Calculated properties

formula; symmetry; system; expt.; theory; remark; theoretical band gap [eV]
C3 In2 N6; C2/m, monoclinic; +3% axial strain along [100] at fixed cross-section; -; r2SCAN; -; 1.15
L12 TiIr3; -; -; -; OFR2; -; 0.00
orthorhombic Cu2GeSe3; -; -; band gap 0.78 eV; LDA; -; 0.00
rhombohedral BaBiO3; -; biaxial ε∥ = +2.25%, (11-20) plane; -; MN15-L; doubtful: the cells may differ in a second way, such as a distortion that only some of them made, so their differences needn't come from the stated change; 0.43
WCoCuAl; P4mm; -; -; PBEsol+DMFT; -; 0.00
ZrPtS4; Cm; -; -; r2SCAN+D3(BJ); -; 0.00
Al3 As1 P2; I-4m2, tetragonal; biaxial ε∥ = +3%, (001) plane; -; PBEsol; -; 1.09
Rb2HfCl6; R-3; -; -; SG4; -; 4.17